Q: What does r2SCAN give for LiMgAs (space group P4/nmm)?
A: The magnetic moment per atom is 0.0 μ_B/atom.

Q: What does r²SCAN+rVV10 give for La2ThIn (space group P4/mmm)?
A: The V/N is 31 Å³/atom.

Q: What does r2SCAN give for lead bromide (space group Fm-3m)?
A: The formation energy per atom is -1.0 eV per atom.
In the lab, PbBr2 (Pnma) shows a formation enthalpy of -66.3 kcal/mol, or -0.958 eV/atom (298 K).

Task: estimate the PBEsol result for LaScCd2In2 (space group P3m1).
Answer: formation energy per atom -0.4 eV per atom

Task: estimate the the Bethe-Salpeter equation (on r²SCAN's bands) result for LuSiB3O8 (space group P21/c) (gap: HSE06).
Answer: lowest singlet exciton binding energy from the Bethe–Salpeter equation 2.075 eV, energy of the first bright exciton relative to the lowest singlet exciton 481 meV, energy spacing from the lowest singlet exciton (S1) to the first nondark one 140 meV, total oscillator strength of the lowest bright exciton 0.09 per nm³, first bright exciton's oscillator strength in its most strongly absorbed polarisation 0.3 per nm³ and singlet–triplet energy gap ΔEST 242.4 meV

Q: What does r2SCAN give for Rh2Pd2Be3Al (space group P4/mmm)?
A: The calculated electronic band gap is 0.0 eV.

Task: estimate the r²SCAN+rVV10, from the optical spectrum result for ThAlH (space group Cmcm) (wavelength: 633, thickness: 10).
Answer: intraband plasma energy ħω_p 2.95 eV

Q: What does r²SCAN+rVV10 give for LaB2C2 (space group P4/mbm)?
A: The V/N is 12 Å³/atom.
Experimentally, LaB2C2 (P4/mbm) has a volume of 11.55 Å³/atom (diffraction).

Q: What does r²SCAN, for the best-conducting or the mean polarisation give for BaCu2Al (space group R-3m)?
A: The energy of the lowest-lying plasmon mode for the most conducting or the mean polarization is 9.92 eV.

Q: What does PBEsol give for LiSmS2 (space group R-3m)?
A: The Hubbard-I f-to-conduction-band excitation energy is 6.3 eV.

Q: What does r2SCAN give for LiCuZrS3 (space group Cmc21)?
A: The V/N is 19 Å³/atom.

Q: What does r2SCAN give for Na3Li4Mg3Cl13 (space group P63)?
A: The magnetic moment per atom is 0.0 μ_B/atom.

Task: estimate the r²SCAN+rVV10 result for Sr3O2I2 (space group C2/m).
Answer: m*_DOS,e 0.56 m₀, electron effective mass in the lightest direction 0.50 m₀, electron effective mass in the heaviest direction 0.87 m₀, energy separation to the next conduction band at the CBM 0.95 eV, valence-band DOS effective mass 12.75 m₀ and mh* along the lightest direction 3.18 m₀

Task: estimate the r²SCAN+rVV10 with independent particles and HSE06's gap result for CsSnBr2Cl (space group P4/mmm).
Answer: electronic contribution to the relative permittivity at the independent-particle level 6.10, spread in the absorption edge across light polarizations 0.36 eV and absorption coefficient at 589 nm 12.05 per μm

Q: What does phonons alone in r²SCAN, at 300 K give for LaIr2GeSi (space group I4mm)?
A: The r2SCAN electron mean free path at room temperature is 11.6 nm.

Q: What does r²SCAN+rVV10 give for BaAg2As4 (space group I4/mmm)?
A: The ρ is 5.99 g/cm3, the energy above the convex hull of competing phases is 192 meV atom⁻¹, the E_coh is 3.24 eV per atom and the electronic DOS g(EF) is 0.29 per eV per atom.

Q: What does a learned potential, harmonic, on a structure that the potential relaxed and DFT didn't give for K2P2O5 (space group C2/m)?
A: The lowest zone-center optical phonon frequency (MLIP, imaginary shown as negative) is -46 cm^-1, the maximum phonon frequency at Γ from a machine-learned interatomic potential (no NAC) is 1271 cm^-1, the lowest cell-doubling zone-boundary phonon frequency (MLIP, imaginary modes shown as negative) is -44 cm^-1, the largest imaginary phonon frequency from a machine-learning potential (given as negative, 0 if none) is -46 cm^-1 and the phonon ω_max (MLIP) is 1316 cm^-1.

Q: What does r²SCAN+rVV10 give for RbSnCl3 (space group P21/m)?
A: The magnetic moment per atom is 0.0 μ_B/atom.

Q: What does r2SCAN give for Na3(SeO3)F (space group R3m)?
A: The largest squared coupling factor of the longitudinal thickness mode is 1.8 %, the maximum longitudinal piezoelectric strain coefficient is 6.0 pC/N, the highest longitudinal piezoelectric stress constant is 0.29 C m⁻², the highest longitudinal piezoelectric g constant is 115.4 mV m/N, the piezoelectric d coefficient for hydrostatic loading is 0.8 pC/N and the maximum shear piezoelectric coefficient is 9.4 pC/N.

Q: What does r2SCAN give for Ca(OH)F (space group Pnma)?
A: The magnetic moment per atom is 0.0 μ_B/atom.

Task: estimate the r²SCAN+rVV10, from the Fermi surface result for Y2Ni2I (space group P63/mmc).
Answer: average plasma frequency ωp 2.10 eV

Task: estimate the r²SCAN+rVV10 result for Ti2Mo3Ge3 (space group Fmm2).
Answer: largest principal plasma frequency 2.59 eV

Task: estimate the r2SCAN result for delafossite CuAlO2 (space group R-3m).
Answer: ε_elec from r2SCAN 5.23
As measured, CuAlO2 (R-3m) has an electronic permittivity of 3.6 (single crystal, along c, refractive index from interference fringes).

Q: What does r²SCAN, averaged at 300 K give for Mg2AsI (space group P63mc)?
A: The direction-averaged hole mass is 1.325 m₀.

Q: What does r2SCAN give for KCd(NO2)3 (space group R3)?
A: The formation energy per atom is -0.7 eV per atom.

Task: estimate the r2SCAN result for Ni2Si5P7 (space group C2).
Answer: V/N 17 Å³/atom

Q: What does r²SCAN+rVV10 give for BaBi (space group P4/mmm)?
A: The V/N is 38 Å³/atom.

Task: estimate the r²SCAN+rVV10 result for cesium calcium iodide (space group Cmcm).
Answer: ρ 4.28 g/cm3, energy above the convex hull of competing phases 7 meV atom⁻¹ and E_coh 3.32 eV per atom
Experiment gives CsCaI3 (Pnma) a density of 4.1 g/cm³ (single crystal).

Task: estimate the r²SCAN, of the electrons alone, at long wavelengths result for SrMg2As2 (space group P-3m1).
Answer: birefringence Δn 0.026 and refraction index 2.728

Task: estimate the PBE result for TiTa2 (space group P-3m1).
Answer: V/N 18 Å³/atom

Q: What does r²SCAN+rVV10 give for Ba2TaS4 (space group I4/mmm)?
A: The ρ is 5.39 g/cm3 and the electronic DOS g(EF) is 0.46 per eV per atom.

Task: estimate the r²SCAN+U result for perovskite dysprosium chromite (remark: 4f moments left out).
Answer: magnetic moment per atom 0.0 μ_B/atom